CrHfN2 (space group P-6, no. 174), lattice fixed to that of HfMoN2; GGA-PBE (remark: doubtful); mean distance to the nearest neighbour 2.023 Å; mean distance from the Cr site to its first shell of neighbours 2.066 Å
Sr2Pd2In (space group C2/c); r²SCAN; volume 25.7 Å³ per atom [lab value: volume 25.54 Å³/atom (diffraction)]
InN6Sc5 (space group C2/m, no. 12), -0.8% biaxial strain parallel to (001); GGA-PBE; longest distance from In to its first shell of neighbours 2.363 Å; strain normal to the (001) plane 0.540 %
2H-Si0.5Ge0.5; r²SCAN; energy relative to the P21 structure 17.02 meV/atom
As2Cu3I2Ta (space group Cmm2, no. 35), +1.5% equibiaxial strain in (010), other strain components zero; GGA-PBE; hole mass (harmonic mean over directions) 0.441 m_e
Ge2O8PbSi (space group P3m1, no. 156); SevenNet-0 (machine-learned potential); formation energy -1.56 eV per atom
TaOBrI, sheet; r²SCAN; ionization potential 5.33 eV
Pb3F5Cl (space group Cmc21), at 4.5 GPa; PBE0@PBE; calculated smallest direct gap 5.859 eV